Computed values

Compound; Symmetry; Case; experimental value; Theory; Remark; Result
Sc2SbO2; I4/mmm; (102) face; -; r2SCAN; -; vacuum work function 3.74 eV
Sc2TlC; P63/mmc; -; -; r2SCAN; -; "shear modulus 59 GPa; E 146 GPa"
Cd3Te2S; P3m1; -; -; phonons at Γ and the response to a field (r²SCAN+rVV10); -; "static dielectric constant used in AMSET 10.6; ħω_po 25 meV"
Cs2CdZnAu2Te4; C222; -; -; r²SCANh; -; formation enthalpy -0.75 eV per atom
rutile-type ZrO2; P42/mnm; -; -; MPB, on r²SCAN with the gap of HSE06; -; minimum center-to-center spacing of two waveguides at a wavelength of 450 nm 695 nm
MgGaAlO4; P4122; (210) face; -; r2SCAN; -; γ_surf 1.85 J m-2
BaCeAs2; Fd-3m; -; -; r²SCAN+rVV10; -; bulk modulus B0 58 GPa
Mg4AuGaSi; P4/mmm; (112) face; -; r2SCAN; -; γ_surf 0.78 J m-2
(C2H6)(CH4)(HCl)2(PBrF2); P1; gap: G0W0; -; the Bethe-Salpeter equation (on r²SCAN's bands); -; "lowest singlet exciton binding energy from the Bethe–Salpeter equation 3.050 eV; first bright exciton energy above S1 0.000 meV; energy of the first non-dark singlet exciton relative to the lowest singlet 0.000 meV; total oscillator strength density of the lowest-lying bright exciton 0.15 per nm³; f_osc (first bright exciton, optimal polarization) 0.5 per nm³; energy of the lowest singlet exciton relative to the lowest triplet 1557.4 meV"
LiCdIn2; P4/mmm; -; -; r2SCAN; -; V/N 21.8 A^3/atom
Li4CrVO6; C2; -; -; r²SCAN+U; -; net magnetic moment μ 0.00 μB/atom
VO; P63/mmc; temperature: 300; -; r²SCAN+U; without scattering by spins; "largest eigenvalue of κ_lat (r2SCAN+U, phonon BTE, T = 300 K) 60.75 W/m-K; κl,avg (300 K, isotopically pure, BTE, r²SCAN+U) 57.42 W/m-K; a-axis lattice thermal conductivity κ_lat at room temperature (r2SCAN+U, phonon BTE) 55.70 W/m-K; κ_lat,b (300 K, BTE, r²SCAN+U) 55.70 W/m-K; phonon thermal conductivity in the c direction at room temperature from the BTE with r2SCAN+U force constants 60.75 W/m-K"
MgGa2As2Te2S2; R-3m; -; -; r²SCAN+rVV10; -; formation enthalpy -0.64 eV per atom
GdBiFe2O6; Pmn21; (120) face; -; r2SCAN; -; γ_surf 0.92 J m-2
Ag2ZnGeTe4; I-42m; -; -; r²SCAN+rVV10; -; bulk modulus B0 48 GPa
LiCr(TeO3)2; I-42d; (100) face; -; r²SCAN+U; -; γ_surf 0.61 J m-2
MgZr5Sb2; P-4m2; -; -; r²SCAN+rVV10; -; formation enthalpy -0.44 eV per atom
LuTaO4; P2/c; -; -; HSE06; without LO-TO splitting; highest phonon wavenumber at q = 0 (without LO–TO splitting) 832 cm-1
MgSeO4; Imma; -; -; HSEsol; -; calculated E_gap 5.24 eV
NaMg6InO8; Fm-3m; -; -; r²SCANh; -; V/N 10.0 A^3/atom
CoNi4Zn2Si8; C2/m; -; -; r2SCAN; -; V/N 13.1 A^3/atom
Er2O2S; P-3m1; -; -; HSE06; 4f levels left out; calculated E_gap 4.15 eV
Cu2Be5SiO8; P2/m; temperature: 300, grain: 20; -; Boltzmann equation in r²SCAN+U; -; "average lattice thermal conductivity at room temperature from the Boltzmann transport equation with r2SCAN+U 13.02 W/m-K; lowest directional κL at room temperature (r2SCAN+U, phonon BTE) 10.93 W/m-K; r2SCAN+U Boltzmann-transport phonon thermal conductivity anisotropy factor (highest/lowest direction) at room temperature 1.30; mean relative phonon linewidth at room temperature (BTE, r2SCAN+U) 3.71 %; relative contribution of phonon coherences to the lattice thermal conductivity at room temperature (BTE, r2SCAN+U) 6.64 %; κl,avg at room temperature and grain size d = 20 nm from r²SCAN+U 6.1 W/m-K"
hematite (Fe2O3); -; -; volume 10.06 Å³/atom (diffraction); r2SCAN; -; V/N 10.0 A^3/atom
ScNi2B2C; I4/mmm; (213) face, no spin; -; r2SCAN; -; γ_surf 2.13 J m-2
TiGeVO6; P42nm; -; -; Meep, on r²SCAN+U with the gap of HSE06; -; "wire-grid extinction ratio (ER) at λ = 193 nm 48.5 dB; transmission of the wire grid at 193 nm 28 %"
HfMo2O8; P-31c; -; -; a photodiode's simulation (drift-diffusion, with HSE06's gap and AMSET on r²SCAN's bands); -; "bandwidth (BW) as a photodiode 4.70 GHz; bandwidth-efficiency product (BEP) 4.70 GHz; saturation photocurrent density 604.4 A/cm²; QE (λ = 213 nm) 100 %"
SbBO4; I41/amd; temperature: 300; -; r2SCAN; -; "r2SCAN Boltzmann-transport lattice thermal conductivity κl along the best-conducting direction at room temperature 28.28 W/m-K; average LTC at room temperature excluding isotope scattering, from r2SCAN Boltzmann transport calculations 24.41 W/m-K; relative weight of four-phonon processes in the scattering of heat-conducting phonons at room temperature (r2SCAN Boltzmann transport) 2.8 %; cutoff MFP giving half of the total lattice thermal conductivity at room temperature by the BTE with the r2SCAN meta-GGA 73.7 nm; r2SCAN-BTE κl ∥ a at room temperature 22.18 W/m-K; lattice thermal conductivity along the b axis at room temperature (BTE, r2SCAN) 22.18 W/m-K"
Na3PO4; I-42m; -; -; r2SCAN; -; net magnetic moment μ 0.00 μB/atom
KY4Bi2Te3; R-3m; -; -; r²SCAN+rVV10; -; bulk modulus B0 46 GPa
SrZn2O3; Immm; -; -; r2SCAN; -; calculated minimum vertical gap between the valence and conduction bands 2.52 eV
chalcopyrite AgInSe2; I-42d; -; electronic permittivity 7.2 (chalcopyrite); r2SCAN; -; ε_elec from r2SCAN 8.46